Calculated properties

HSE06+D3 predicts that C10H14O4Pt (P-1) (at 1.5 GPa) has a computed E_gap of 3.53 eV.
r2SCAN+SOC predicts that La10Ag8ZnCu (I4/mmm) has a computed E_gap of 0.00 eV.
LDA gives MnAlBSnO6 (R3) a computed E_gap of 0.39 eV.
HSE06 predicts that Ba2ZnF6 (I4/mmm) (-3% biaxial strain in (110), no Poisson relaxation) has a computed E_gap of 7.39 eV.
HSE06 predicts that CdHg3MgTe5 (R3m) has a computed E_gap of 0.50 eV.
HSE06+D3(BJ) predicts that ordered Zr0.5Ti0.5Se2 (P2/m) ((001) biaxial strain, ε = -3%) has a computed E_gap of 0.00 eV.
r2SCAN0 gives C7H4BrNO (P21) (under 1 GPa pressure) a computed E_gap of 4.31 eV.
PBEsol gives IrMoO5 (Amm2) (at 4 GPa) a computed E_gap of 0.00 eV.
HSE06 predicts that Ba2GaSe4 (P21/c) has a computed E_gap of 1.94 eV. Experimentally, Ba2GaSe4 (P21/c) has a band gap of 1.63 eV (UV/vis/NIR diffuse reflectance).
HSE06 predicts that C6H18Cr2N12 (R-3) (under 4 GPa pressure) has a computed E_gap of 4.41 eV.
HSE06+D3(BJ) predicts that krypton(II) fluoride (KrF2) (Fm-3m) (under 4 GPa pressure) (remark: doubtful: a missing or small moment may come from starting with too little spin, or none) has a computed E_gap of 0.00 eV.
HSE06 predicts that ditin trisulfide (Sn2S3) (R-3m) has a computed E_gap of 0.38 eV. When Sn2S3 (Pnma) is measured, the band gap is 1.1 eV.
evGW@r2SCAN predicts that Cd2BiSbO6 (R-3) (using the Zn2BiSbO6 cell parameters) has a computed E_gap of 3.59 eV.
HSE06 gives BaAuBiS3 (P21/m) a computed E_gap of 0.00 eV.
r2SCAN predicts that Pt7NiGe4 (C2/m) (using the Co7NiGe4 cell parameters) has a computed E_gap of 0.00 eV.
HSE06 predicts that InGaO3 (P61) (-3% uniaxial strain along [0001]) has a computed E_gap of 3.65 eV. In experiments on unstrained InGaO3 (β-Ga2O3 type, C2/m), the band gap is 3.3 eV (approximate).
HSE06 predicts that In3PAs2 (Immm) has a computed E_gap of 0.00 eV. In experiments on In3PAs2 (alloy, F-43m), the band gap is 0.7 eV (0 K, transmission edge and photoluminescence).
HSEsol gives Fe9Al2Ga (C2/m) (Immm order) a computed E_gap of 0.00 eV.
PBE0 predicts that In3AlP2Sb2 (Amm2) has a computed E_gap of 1.30 eV.
DD-RSH-CAM predicts that PbSbAsO6 (P312) has a computed E_gap of 4.40 eV.
r2SCAN predicts that GeSnSTe (R3m) (strained +5.4% in shear between [11-20] and [0001]) has a computed E_gap of 0.39 eV.
HSE06 predicts that Mo3Ir2Cu3 (R32) has a computed E_gap of 0.00 eV.
rev-vdW-DF2 gives SrAlGeH (P3m1) ((10-10) biaxial strain, ε = +2%) a computed E_gap of 0.54 eV.
HSEsol gives Na2ZrTeO6 (R-3) a computed E_gap of 4.33 eV.
HSE06 gives Fe6InGe (P4/mmm) (+4.5% shear strain between [110] and [001]) (remark: doubtful: it relaxed to a cell whose proportions differ from the given one's by over 8%) a computed E_gap of 0.00 eV.
r2SCAN+D4 predicts that La2Cu2AlInGa4 (Pmm2) (-0.75% biaxial strain in the (100) plane) has a computed E_gap of 0.00 eV.
r2SCAN+rVV10 gives ordered Zr0.5Ti0.5Te2 (P2/m) a computed E_gap of 0.00 eV.
GLLB-SC gives BaTiS4 (C2/c) (-1% biaxial strain in the (100) plane) a computed E_gap of 2.46 eV.
HSE06 gives Ag2ZnSiS4 (Pc) (at 3 GPa) a computed E_gap of 3.11 eV. Measurements on Ag2ZnSiS4 (monoclinic, Pc) at ambient pressure find a band gap of 3.28 eV (direct).
LDA+SOC gives Al2GaTe3 (C2/m) a computed E_gap of 1.18 eV.
HSE06 gives indium sesquitelluride (In2Te3) (I41md) a computed E_gap of 1.94 eV. In experiments on In2Te3 (α, F-43m), the band gap is 1.1 eV (298 K).
HSE06 gives YGa5AlN7 (R3m) (using the YSc5AlN7 cell parameters) a computed E_gap of 1.36 eV.